Calculated properties

crystal; symmetry; system; functional; result; experiment
orthorhombic GaAl2BAs4; Pmm2; -; LDA; volume 20 Å³/atom; -
eulytite (Bi4Si3O12); -; uniaxial strain ε = -1.6% along [001]; PBEsol; "energy relative to the unstrained cell 1.792 meV/atom; uniaxial stress, positive in tension -2.240 GPa"; -
rhombohedral MoB2; -; -; SCAN; density of states within about 0.2 eV of the Fermi level 0.300 states/eV per atom; -
monoclinic Ba2BiTaO6; C2/m; -; PBE; calculated band gap 2.5 eV; Ba2BiTaO6 (R-3): band gap 3.2 eV (film, 40 nm, optical absorption)
hexagonal WC; P6_3mc; -; PBE; density of states within about 0.4 eV of the Fermi level 0.506 states/eV per atom; -
TaMoS4; -; atomically thin sheet, biaxial in-plane strain ε = +0.8%; optB86b-vdW; density of states within about 0.2 eV of the Fermi level 0.435 states/eV per atom; -
rhombohedral LiNb2AgO6; R32; uniaxial strain ε = +2% along [0001]; PBEsol; mean transverse strain -0.666 %; -
trigonal LaIn2N3; P-3m1; P-3m1 atomic arrangement with 17% mixed pairs; HSE06@PBE; calculated band gap 0.9 eV; -